Simulation summary

rhombohedral Rh3InSnSe2 (space group R-3m, rhombohedral) was studied in r2SCAN+rVV10, where its ΔE vs. competing phases equals 5 meV/atom and its cohesion energy equals 4.67 eV per atom. tetragonal Pd3Au2Bi (space group P4/mmm, tetragonal) was studied in r2SCAN, where its formation energy from the elements equals -0.14 eV per atom. monoclinic Mg2CdS3 (space group C2/m, monoclinic) was studied in HSE06, where its calculated energy gap equals 2.67 eV. the (111) cubic TiW surface (space group Fd-3m, cubic) was studied in r2SCAN, where its specific surface energy equals 2.48 J/m². spinel ZnIn2O4 was studied in G₀W₀@r2SCAN, where its calculated smallest vertical QP gap minus fundamental QP gap (G₀W₀ without e–h interaction) equals 0.04 eV. Within r2SCANh, Y7Cu16CoO32 (space group C2) is found to have a cell volume per atom of 10.6 Å^3/atom. Within r2SCANh, Y3IrO6 (space group R-3) is found to have a calculated smallest direct gap of 3.54 eV, a calculated E_gap with SO coupling of 3.34 eV, a ρ of 6.78 g/cm^3 and a ΔE vs. competing phases of 57 meV/atom. langasite-type La3Ga5ZrO14 was studied in r2SCAN+rVV10, where its ρ equals 5.88 g/cm^3, its ΔE vs. competing phases equals 23 meV/atom and its cohesion energy equals 6.13 eV per atom. Within r2SCAN, orthorhombic EuMn2B6 (space group Immm, orthorhombic) is found to have a net magnetization of 0.00 μ_B/atom. Within HSE06, monoclinic HfVO4 (space group P2/c, monoclinic) is found to have a calculated energy gap of 2.78 eV. Ti4Pb (space group I4/m) was studied in r2SCAN, where its bulk modulus equals 107 GPa. the (210) orthorhombic TiIrSi surface (space group Pnma, orthorhombic) was studied in r2SCAN, where its specific surface energy equals 2.23 J/m². A neutral O vacancy defect in triclinic Ag2W2O7 (space group P-1, triclinic) (O-rich) was studied in HSE06, where its defect formation enthalpy ΔH_f equals 3.67 eV. triclinic Ag2HgGeTe2S2 (space group P1, triclinic) was studied in r2SCAN, where its calculated smallest direct gap equals 0.49 eV. AuCu3-type LaSn3 was studied in r2SCAN, where its modulus of rigidity equals 28 GPa and its E equals 73 GPa. In experiments on it, the Young's modulus is 64 GPa (nanoindentation). Within HSE06, orthorhombic BiGaO4 (space group Cmmm, orthorhombic) is found to have a net magnetization of 0.00 μ_B/atom.